{"formula": "CsKBrI", "sg": "R3m, No. 160", "case": "-1% axial strain in the [0001] direction", "xc": "SCAN+rVV10", "cell volume per atom [Å³/atom]": 44.8}
{"formula": "Cd3Pd3Zn2", "sg": "Immm", "xc": "r2SCAN", "cell volume per atom [Å³/atom]": 16.3}
{"formula": "wurtzite GaN", "sg": "P63mc", "case": "-1.2% uniaxial strain along [1-100]", "xc": "GFN1-xTB (tight binding)", "cell volume per atom [Å³/atom]": 12.9, "measured": "unstrained GaN (P63mc): volume 11.52 Å³/atom (diffraction)"}
{"formula": "HfO2", "sg": "Pnma, No. 62", "xc": "r2SCAN+D3(BJ)-ATM", "cell volume per atom [Å³/atom]": 11.5, "measured": "HfO2 (P21/c): volume 11.53 Å³/atom (diffraction)"}
{"formula": "HfZrSn", "sg": "P4/nmm, No. 129", "xc": "MACE-MPA-0 (machine-learned potential)", "cell volume per atom [Å³/atom]": 22.8}
{"formula": "Ba4P2O", "sg": "Cmce, No. 64", "case": "biaxially strained by -1% in the (001) plane", "xc": "PET-MAD-S 1.6 (machine-learned potential)", "cell volume per atom [Å³/atom]": 31.5}
{"formula": "Ga3BN2P2", "sg": "P-4m2, No. 115", "xc": "LDA", "cell volume per atom [Å³/atom]": 13.0}
{"formula": "MgZnCdS3", "sg": "P1", "xc": "r2SCAN", "cell volume per atom [Å³/atom]": 22.4}
{"formula": "Ca4ZnO5", "sg": "I4, No. 79", "xc": "HISS", "cell volume per atom [Å³/atom]": 12.9}
{"formula": "Sr2TiRuO6", "sg": "I4/m", "case": "at 5 GPa", "xc": "r2SCAN", "cell volume per atom [Å³/atom]": 11.7}
{"formula": "Sn2TiS2Se4", "sg": "P-3m1", "case": "+1.5% biaxial strain in the (0001) plane", "xc": "HSE06+D3(BJ)", "cell volume per atom [Å³/atom]": 22.9}
{"formula": "Y2CoNiB2N2", "sg": "P-4m2, No. 115", "xc": "PBEsol", "cell volume per atom [Å³/atom]": 11.0}
{"formula": "wurtzite BeTe", "sg": "P63mc, No. 186", "case": "under an applied pressure of 2 GPa", "xc": "HSE06", "cell volume per atom [Å³/atom]": 21.6}
{"formula": "ZrRhPdCu", "sg": "Pmmm, No. 47", "xc": "PBEsol", "cell volume per atom [Å³/atom]": 14.8}
{"formula": "LaSbS2F2", "sg": "Pmn21, No. 31", "xc": "r2SCAN+rVV10", "cell volume per atom [Å³/atom]": 19.1}
{"formula": "AgIF6", "sg": "Fm-3m, No. 225", "xc": "SevenNet-0 (machine-learned potential)", "cell volume per atom [Å³/atom]": 22.3}